DFT results

According to WC, hexagonal zirconium(II) oxide (P-62m) (under 10 GPa pressure) has a calculated band gap of 0.0 eV. At the DFT (PBEsol) level, Ba3Mn2S6 (I4/mmm) (spins alternating (110) planes) shows a density of states within about 0.4 eV of the Fermi level of 0.470 states/eV per atom, a largest spin moment on one atom of 3.219 μB and an energy relative to the ferromagnetic start of 126.2 meV per Mn atom. At the r2SCAN meta-GGA level, rhombohedral CdHg3S4 (R3m) shows a lattice constant a of 4.192 Å, a lattice constant c of 40.99 Å, a density of 6.728 g/cm³, a mean distance to the nearest neighbour of 2.563 Å, a shortest distance from S to its first shell of neighbours of 2.553 Å and a longest distance from S to its first shell of neighbours of 2.574 Å. At the rev-vdW-DF2 level, triclinic C12H12Cl4CuN2 (P-1) shows a calculated band gap of 0.5 eV. According to WC, CrSi2-type WAl2 (under 6 GPa pressure) has a volume of 15 Å³/atom. At the MACE-MPA-0 (machine-learned potential) level, L10 CoPt shows a volume of 14 Å³/atom. As measured, it has a volume of 13.34 Å³/atom (diffraction). At the PBEsol+DMFT level, tetragonal Fe6CoGe (P4/mmm) shows a largest lasting moment of a d shell in the paramagnet of 2.225 μB and a largest instantaneous moment of a d shell of 2.537 μB. At the SevenNet-l3i5 (machine-learned potential) level, Sr3Mg4Y (P4/mmm) shows a shear modulus (Hill average) of 10.42 GPa, a Young's modulus (Hill average) of 27.54 GPa, an elastic constant C11 of 33.68 GPa, an elastic constant C12 of 23.01 GPa, an elastic constant C13 of 21.84 GPa and an elastic constant C33 of 30.57 GPa. According to MACE-MPA-0 (machine-learned potential), trigonal RuCo4Ni (P3m1) (remark: without LO-TO splitting) has a highest zone-center phonon frequency of 252 cm-1. At the rev-vdW-DF2 level, Cu3GeTe2 (P63/mmc) shows a formation energy of 0.0 eV/atom. According to DFT (PBEsol), monoclinic HAlTeO5 (C2/c) has a mean electron effective mass of 0.43 m_e. At the SOGGA level, tetragonal Mn3Ir4 (I4/mmm) shows a net magnetic moment of 0.1 μB/atom. At the HSE06+D3 level, C16H10ZnN4O2 (P-1) (at 4 GPa) shows a calculated band gap of 3.2 eV. At the DFT (PBEsol) level, Ni3AuO (Pm-3m) shows a bulk modulus of 210 GPa. According to SG4, rhombohedral Ga5Al2As5Sb2 (R3m) has a formation energy of -0.2 eV/atom. At the DFT (PBEsol) level, trigonal RbLiWO4 (P31c) shows a formation energy of -2.3 eV/atom. At the DFT (PBEsol) level, monoclinic Sn8Ge3Pb5 (Pm) shows a formation energy of 0.1 eV/atom. According to PET-OMAD-S (machine-learned potential), tetragonal ZrNiGe (P4/nmm) has a volume of 15 Å³/atom. According to DFT (PBEsol), orthorhombic MnFeZn4 (Immm) has a bulk modulus of 125 GPa. According to MS2, trigonal KFeO6I (P312) (under 5 GPa pressure) has a net magnetic moment of 0.2 μB/atom. According to r2SCAN meta-GGA, monoclinic Zn2Bi2O7 (C2/m) has a density of 6.845 g/cm³, a mean distance to the nearest neighbour of 1.995 Å, a lattice constant a of 7.024 Å, a lattice constant b of 8.724 Å, a lattice constant c of 5.393 Å and a β of the conventional cell of 104.1 °. At the r2SCAN meta-GGA level, Ga2STe2 (Imm2) shows a lattice constant a of 4.133 Å, a lattice constant b of 12.02 Å, a lattice constant c of 5.875 Å, a density of 4.857 g/cm³ and a mean distance to the nearest neighbour of 2.396 Å. At the DFT (PBEsol) level, monoclinic Sb2SSe2 (Cc) shows a bulk modulus of 14 GPa. According to DFT (PBEsol), Co2Cu3 (R-3m) has a density of states within about 0.2 eV of the Fermi level of 0.564 states/eV per atom, a spin polarisation near the Fermi level of -43.78 % and a largest spin moment on one atom of 1.572 μB. According to PET-OMat-S (machine-learned potential), tetragonal Mg2Sc2Li (I4/mmm) has a lowest optical phonon at the zone centre (negative if imaginary) of 119.2 cm⁻¹. According to DFT (PBEsol), tetragonal tungsten monocarbide (I41/amd) has a density of states within about 0.2 eV of the Fermi level of 0.474 states/eV per atom. At the DFT (PBEsol) level, rhombohedral RuPt2AgCu4 (R-3m) shows a lattice constant a of 4.215 Å, a lattice constant c of 20.59 Å, a density of 13.42 g/cm³, a mean distance to the nearest neighbour of 2.550 Å, a shortest distance from Pt to its first shell of neighbours of 2.530 Å and a longest distance from Pt to its first shell of neighbours of 3.007 Å. At the PBE0 level, tetragonal AgLiCdSiSe4 (I-4) shows a calculated band gap of 2.8 eV. According to r2SCAN meta-GGA, monoclinic Ag2VPO6 (C2/m) (under biaxial strain of -1% in the (100) plane) has an energy relative to the unstrained cell of 1.815 meV/atom and a mean in-plane stress, positive in tension of -2.016 GPa. At the rev-vdW-DF2 level, monoclinic BiAs2InSe2Te4 (Pm) (under biaxial strain of +3% in the (001) plane) shows a volume of 30 Å³/atom. At the LDA (VWN) level, tetragonal MgRh4CoGa2 (P4/mmm) (applied [001]–[110] shear of +3.6%) shows a density of states within about 0.2 eV of the Fermi level of 0.832 states/eV per atom, a spin polarisation near the Fermi level of -57.17 % and a largest spin moment on one atom of 1.946 μB. According to DFT (PBEsol), tetragonal InGa2Al2P5 (I-4m2) (remark: doubtful: it relaxed to a cell whose proportions differ from the given one's by over 8%) has a volume of 21 Å³/atom.